Calculated properties

| Crystal | Symmetry | Case | experimental value | Method | Remark | Result |
|---|---|---|---|---|---|---|
| Cl6 Na1 Sr2 Tl1 | R3, #146 | $\mathrm{Ag_{Sr}}$ center (site 2 of 2), 1 out of 8 | - | HSE06 | - | computed widest gap near the Fermi level 4.707 eV; net spin moment of the cell 1 μB; largest spin moment on one atom 0.369 μB |
| Cd6 S1 Se2 Te3 | C222, #21 | - | - | HSE06 | - | computed widest gap near the Fermi level 1.331 eV; computed gap between filled and empty levels 1.331 eV |
| As1 In3 Se4 Zn1 | P1, #1 | $\mathrm{V_{Se}}^{0}$ center (site 4 of 4), simulation box of 36 atoms | - | HSE06 | - | computed widest gap near the Fermi level 1.923 eV; computed gap between filled and empty levels 1.923 eV |
| In1 O6 Sc1 Zn3 | R3m, #160 | $\mathrm{V_{O}}^{0}$ center (site 4 of 6), simulation box of 33 atoms | - | HSE06 | - | computed widest gap near the Fermi level 1.178 eV; computed gap between filled and empty levels 1.017 eV |
| Pb5SSe2Te2 | Immm | neutral Se-on-Pb antisite (next to 2 S and 4 Te), 30-atom cell | - | HSE06 | - | computed widest gap near the Fermi level 0.769 eV; computed gap between filled and empty levels 0.769 eV |
| Bi2 Li1 O6 Ru1 | P2$_1$/c, #14 | $\mathrm{Sn_{Bi}}$ center, 1 out of 8 | - | HSE06 | not the ground state | computed widest gap near the Fermi level 1.344 eV; computed gap between filled and empty levels 1.344 eV; net spin moment of the cell 11 μB; largest spin moment on one atom 1.710 μB |
| Ge1 O8 Si2 Zn2 | C2/m, #12 | $\mathrm{Sb_{Si}}$ center, 16.7% Sb doping | - | RS-DDH | doubtful | computed widest gap near the Fermi level 2.355 eV |
| In2 Na2 S6 Si1 | Cc, #9 | - | band gap = 3.27 eV (monoclinic) | HISS | - | computed widest gap near the Fermi level 4.011 eV; computed gap between filled and empty levels 4.011 eV |
| scheelite-type scandium vanadate | I4$_1$/a, #88 | - | ScVO4 (I41/amd): optical gap = 3.49 eV (77 K, lowest band of the luminescence excitation spectrum) | PBEsol0 | - | computed widest gap near the Fermi level 4.691 eV; computed gap between filled and empty levels 4.691 eV |
| Cu2 H3 K1 O10 S2 | C2/m, #12 | $\mathrm{Li_{Cu}}$ center, 1 out of 4 | - | DSH | doubtful | computed widest gap near the Fermi level 4.245 eV |
| O5 Y2 Zr1 | C2/c, #15 | - | - | HSE06 | - | computed widest gap near the Fermi level 5.933 eV; computed gap between filled and empty levels 5.933 eV |
| Ca1 O5 V2 | Pmmn, #59 | $\mathrm{Al_{V}}$ center, 1 out of 8 | - | GGA-PBEsol | - | computed widest gap near the Fermi level 1.217 eV; computed gap between filled and empty levels 0.000 eV |
| Cu1 Hf1 K1 S3 | Cmcm, #63 | - | band gap = 1.7 eV (powder, diffuse reflectance) | HSE06 | - | computed widest gap near the Fermi level 1.644 eV; computed gap between filled and empty levels 1.644 eV |
| F1 Na3 Po1 | Pm$\bar{3}$m, #221 | - | - | LDA | - | computed widest gap near the Fermi level 1.306 eV; computed gap between filled and empty levels 1.306 eV |
| CdZn3S2Te2 | P-4m2 | As substituting for Te, 1 in 8 | - | r²SCAN | - | computed widest gap near the Fermi level 1.142 eV; computed gap between filled and empty levels 0.000 eV |
| Ga2 S2 Te2 Zn1 | P1, #1 | $\mathrm{V_{S}}^{0}$ center (site 2 of 2), simulation box of 35 atoms | - | HSE06 | - | computed widest gap near the Fermi level 2.069 eV; computed gap between filled and empty levels 2.069 eV |